PBE run on Ir2Pd2GeSi [P3m1], +0.5% biaxial strain in the (10-10) plane finished: volume = 15 Å³/atom
PBEsol run on ordered In0.6Al0.4P [No. 160], under uniaxial strain of +1.6% in the [0001] direction finished: volume = 24 Å³/atom
SevenNet-l3i5 (machine-learned potential) run on copper(I) gallium oxide [No. 160], 6 GPa finished: volume = 12 Å³/atom; vs experimental value: CuGaO2 (R-3m) at ambient pressure: volume = 11.32 Å³/atom (diffraction)
PBEsol run on Ni3Ag3Sn2 [No. 38], -1% (001) biaxial strain finished: volume = 15 Å³/atom
PBEsol run on CuAl3 [No. 123] finished: volume = 15 Å³/atom
LDA run on ordered Mo0.5W0.5Te2 [No. 187] finished: volume = 24 Å³/atom
PBEsol run on HfZrCN [No. 160], -1.2% (10-10) biaxial strain finished: volume = 12 Å³/atom
PBE run on GeHf5N8 [No. 82] finished: volume = 13 Å³/atom
EAM (force field) run on Mo4Ag [No. 69], under uniaxial strain of +1.5% in the [010] direction finished: volume = 16 Å³/atom
r2SCAN run on ordered Mg0.375Zn0.625Te [No. 25], Pmm2 ordering, 54% unlike pairs finished: volume = 30 Å³/atom
PBEsol run on SrSi2 [P4132], +2.25% biaxial strain in the (001) plane finished: volume = 23 Å³/atom; vs experimental value: unstrained SrSi2 (P4132): volume = 23.26 Å³/atom (diffraction)
PET-MAD-S 1.6 (machine-learned potential) run on LiAlPI [No. 186], +2% (0001) biaxial strain finished: volume = 27 Å³/atom
PBEsol run on ordered MgTe0.5S0.5 [No. 8] finished: volume = 27 Å³/atom
SevenNet-l3i5 (machine-learned potential) run on ordered IrGe0.125Si0.875 [No. 146] finished: volume = 14 Å³/atom
r2SCAN run on YAgSTe [No. 25], +1% (001) biaxial strain finished: volume = 26 Å³/atom
PBE run on BaScInSi2 [Cmmm], +2.4% biaxial strain in the (001) plane finished: volume = 26 Å³/atom